Q: What does r2SCAN+U give for orthorhombic RbFeF3 (Cmmm, orthorhombic)?
A: The largest spin moment within a sphere is 3.49 μB.
In the lab, RbFeF3 (perovskite, Pm-3m) shows an ordered moment of 4.3 μB (for Fe, neutron diffraction).

Task: estimate the r2SCAN meta-GGA result for rhombohedral Cu2MnSn3S8 (R-3m, rhombohedral).
Answer: largest spin moment within a sphere 4.30 μB

Q: What does r2SCAN+U+rVV10 give for Sr2PbMnBr8 (P2/m)?
A: The largest spin moment within a sphere is 4.59 μB.

Task: estimate the r2SCAN meta-GGA result for monoclinic GdCl2F (C2/c, monoclinic).
Answer: largest spin moment within a sphere 6.84 μB

Task: estimate the r2SCAN+U+rVV10 result for Cu3PdBr8 (C2/m).
Answer: largest spin moment within a sphere 0.48 μB

Task: estimate the r2SCAN+U result for cubic EuCu3Fe4O12 (Im-3, cubic).
Answer: largest spin moment within a sphere 6.10 μB

Q: What does r2SCAN+rVV10 give for monoclinic MgNpBr6 (C2/m, monoclinic)?
A: The largest spin moment within a sphere is 2.96 μB.

Task: estimate the r2SCAN+U result for rhombohedral ZnNiO2 (R-3m, rhombohedral).
Answer: largest spin moment within a sphere 1.69 μB

Q: What does r2SCAN+U give for thortveitite-type Cr2P2O7?
A: The largest spin moment within a sphere is 3.12 μB.

Q: What does r2SCAN+rVV10 give for monoclinic ScUSe4 (P2/m, monoclinic)?
A: The largest spin moment within a sphere is 1.37 μB.

Task: estimate the r2SCAN meta-GGA result for MgMn5Pd6 (Cmmm).
Answer: largest spin moment within a sphere 4.14 μB

Task: estimate the r2SCAN meta-GGA result for hexagonal HfTi2 (P6/mmm, hexagonal).
Answer: largest spin moment within a sphere 0.71 μB

Q: What does r2SCAN meta-GGA give for cubic HfCoNiZn (F-43m, cubic)?
A: The largest spin moment within a sphere is 1.39 μB.

Q: What does r2SCAN meta-GGA give for tetragonal Mn(BH4)2 (I4_1/acd, tetragonal)?
A: The largest spin moment within a sphere is 3.95 μB, the mean spin splitting in the top 1 eV of filled states is 0.012 eV, the mean spin splitting in the bottom 1 eV of empty states is 0.011 eV and the best other order less best altermagnet is 0.2 meV per magnetic atom.

Q: What does r2SCAN+U give for triclinic Sr2CoWO6 (P-1, triclinic)?
A: The largest spin moment within a sphere is 2.62 μB.
Measurements on Sr2CoWO6 (P21/c) find an ordered moment of 2.35 μB (powder, for Co, 4 K, neutron diffraction).

Task: estimate the r2SCAN+U result for monoclinic SrLaNiRuO6 (Pc, monoclinic).
Answer: largest spin moment within a sphere 1.68 μB and best other order less best altermagnet -14 meV per magnetic atom

Task: estimate the r2SCAN+rVV10 result for orthorhombic RbCeCdTe3 (Cmcm, orthorhombic).
Answer: largest spin moment within a sphere 1.05 μB and best other order less best altermagnet -0.9 meV per magnetic atom

Task: estimate the r2SCAN+U result for triclinic Sr2LaWO6 (P-1, triclinic).
Answer: largest spin moment within a sphere 0.91 μB

Q: What does r2SCAN meta-GGA give for monoclinic Li5TcO5 (C2/m, monoclinic)?
A: The largest spin moment within a sphere is 1.02 μB.

Q: What does r2SCAN meta-GGA give for monoclinic GaRuO4 (P2_1/c, monoclinic)?
A: The largest spin moment within a sphere is 1.40 μB and the best other order less best altermagnet is -3.1 meV per magnetic atom.

Task: estimate the r2SCAN meta-GGA result for tetragonal CaMnPd6 (P4/mmm, tetragonal).
Answer: largest spin moment within a sphere 4.20 μB

Task: estimate the r2SCAN meta-GGA result for Ti2Co2IrPtZn2 (P-4m2).
Answer: largest spin moment within a sphere 1.43 μB

Q: What does r2SCAN meta-GGA give for tetragonal ZrFe4Ga8 (I4/mmm, tetragonal)?
A: The largest spin moment within a sphere is 2.31 μB and the best other order less best altermagnet is -26 meV per magnetic atom.

Q: What does r2SCAN meta-GGA give for tetragonal Fe2NbGa (P4/mmm, tetragonal)?
A: The largest spin moment within a sphere is 2.30 μB and the best other order less best altermagnet is -109 meV per magnetic atom.

Task: estimate the r2SCAN meta-GGA result for tetragonal ScCo4Ga8 (I4/mmm, tetragonal).
Answer: largest spin moment within a sphere 0.75 μB and best other order less best altermagnet -4.0 meV per magnetic atom

Task: estimate the r2SCAN+U result for trigonal AlV2F9 (P-3m1, trigonal).
Answer: largest spin moment within a sphere 1.53 μB

Task: estimate the r2SCAN meta-GGA result for orthorhombic Mn3SiN (Cmcm, orthorhombic).
Answer: largest spin moment within a sphere 2.82 μB

Task: estimate the r2SCAN meta-GGA result for ScTaFe2 (P4/mmm).
Answer: largest spin moment within a sphere 0.81 μB

Q: What does r2SCAN meta-GGA give for orthorhombic BiGa2RuO8 (Cmmm, orthorhombic)?
A: The largest spin moment within a sphere is 0.56 μB.

Task: estimate the r2SCAN meta-GGA result for tetragonal VPt6Sn (P4/mmm, tetragonal).
Answer: largest spin moment within a sphere 1.48 μB

Q: What does r2SCAN+U give for monoclinic BaCaCoO4 (P2_1/m, monoclinic)?
A: The largest spin moment within a sphere is 2.92 μB.

Task: estimate the r2SCAN meta-GGA result for Y2Fe2Rh2IrB4 (Fmmm).
Answer: largest spin moment within a sphere 0.34 μB